Ti3AlO (space group Pm-3m) by DFT-r2SCAN (remark: the magnetic order is undecided) → largest atomic magnetic moment 0.28 μ_B, volume magnetization μ0M 0.24 T, unsigned degree of spin polarisation at EF 31 %, energy gain of the FM state over the most stable alternative spin configuration 2 meV per magnetic atom
F11PSi2 (space group #156) by the Bethe-Salpeter equation for an X-ray absorption spectrum (on r2SCAN's bands) → BSE-calculated cross-section σ at the first peak of the phosphorus K-edge NEXAFS spectrum 1.302 Mb
CCl2Hf2In3 (space group #164) by r2SCAN+rVV10 → theoretical density 7.56 g/cm³, signed distance to the hull of all other phases (positive above) 35 meV atom⁻¹, cohesive energy Ec 5.00 eV per atom, total density of states (TDOS) at EF 0.28 per eV per atom
AgBiCdSe3 (space group Imm2) by r2SCAN, of the electrons alone, at long wavelengths → birefringence 1.189, refr. index 4.478
AgBiF4 (space group R-3m) by DFT-r2SCAN → magnetic moment per atom 0.0 μB/atom
Ga6S7 (space group #156) by DFT-r2SCAN → ion-clamped dielectric constant (r²SCAN) 5.19
CdFHO (space group #31) by DFT-r2SCAN → ion-clamped dielectric constant (r²SCAN) 2.91
benitoite-type KO9P3Zn by DFT-r2SCAN → theoretical band-gap energy 5.4 eV
O4PbU (space group #166) by DFT-HSE06 → theoretical band-gap energy 3.0 eV
HfKLuSe4 (space group #10) by DFT-HSE06 → theoretical band-gap energy 1.9 eV
Pd2AgH3 (space group Immm) by DFT-r2SCAN → theoretical density 9.67 g/cm³, signed distance to the hull of all other phases (positive above) 67 meV atom⁻¹, cohesive energy Ec 3.03 eV per atom, total density of states (TDOS) at EF 0.15 per eV per atom
BaBi2Rb4 (space group #160) by DFT-r2SCAN → ion-clamped dielectric constant (r²SCAN) 6.55
LuScSe3 (space group #148) by optB88-vdW → formation energy -1.8 eV per atom
KPSr (space group #62) by r2SCAN+rVV10 → formation energy -0.9 eV per atom
In2TaCl6 (space group I4/mmm) by r2SCAN+rVV10 → magnetic moment per atom 0.0 μB/atom
N2NiSr2 (space group #139) by DFT-r2SCAN → theoretical density 4.79 g/cm³, signed distance to the hull of all other phases (positive above) -74 meV atom⁻¹, cohesive energy Ec 4.29 eV per atom
Li2TmZn4 (space group #194) by DFT-r2SCAN (remark: 4f moments left out) → magnetic moment per atom 0.0 μB/atom
Cs2NiTe4 (space group #63) by r2SCAN+rVV10 → theoretical Eg^dir 0.50 eV
Ba2CsN8Nb4 (space group #139) by DFT-r2SCAN → theoretical density 5.44 g/cm³, signed distance to the hull of all other phases (positive above) 97 meV atom⁻¹, cohesive energy Ec 5.66 eV per atom, total density of states (TDOS) at EF 0.16 per eV per atom
H3IrYb (space group #221) by DFT-r2SCAN → r2SCAN electrical resistivity anisotropy ratio (max/min) 1, temperature coefficient of the phonon-limited resistivity at 300 K in r2SCAN 0.574 % per K
Na3OPS3 (space group #36) by r2SCAN+rVV10 → cell volume per atom 20 Å³ per atom; vs experimental value: volume = 20.36 Å³/atom (diffraction)
MoBTe3 (space group P-3m1) by r2SCAN+D4 → theoretical density 6.79 g/cm³, signed distance to the hull of all other phases (positive above) 107 meV atom⁻¹
Au2GeS4Sr (space group #23) by r2SCAN+rVV10 → magnetic moment per atom 0.0 μB/atom
AgP2S6Sb (space group #4) by DFT-r2SCAN → formation energy -0.3 eV per atom
RhRuTc6 (space group #187) by DFT-PBEsol → electrical resistivity of a square nanowire 8 nm wide at 300 K 17.2 μΩ-cm
SbAsTe2I2 (space group P3m1) by r2SCAN+rVV10 → formation energy -0.2 eV per atom
BaCaO6Ti2 (space group #146) by DFT-r2SCAN → highest Γ-point phonon frequency without LO–TO splitting 806 cm-1, dominant Raman peak position (120–400 cm⁻¹ window) 290 cm-1, Raman efficiency of the most intense line between 120 and 400 cm⁻¹ 2342.3 10⁻⁹ per cm and steradian, total Raman efficiency S_tot in the 120–400 cm⁻¹ window without LO lines 4520.3 10⁻⁹ per cm and steradian, area of the most intense Raman band in the 120–400 cm⁻¹ range as a percentage of the full-spectrum area 39 %
Sb4Ta5 (space group #87) by DFT-r2SCAN → cell volume per atom 21 Å³ per atom; vs experimental value: volume = 20.62 Å³/atom (293 K, diffraction)
LiPS2Tm2 (space group #160) by DFT-r2SCAN → theoretical density 5.63 g/cm³, signed distance to the hull of all other phases (positive above) 27 meV atom⁻¹
Cs2Hg3S8Sn2 (space group #2) by r2SCAN+rVV10 → me* 0.34 m0
shandite-type Pd3S2Tl2 by PET-OMAD, Reuss's bound at 300 K (on a structure that the potential relaxed and DFT didn't) → Reuss bulk modulus at 300 K from a machine-learning interatomic potential 51 GPa
Hf3N2S (space group R-3m) by DFT-r2SCAN → formation energy -1.7 eV per atom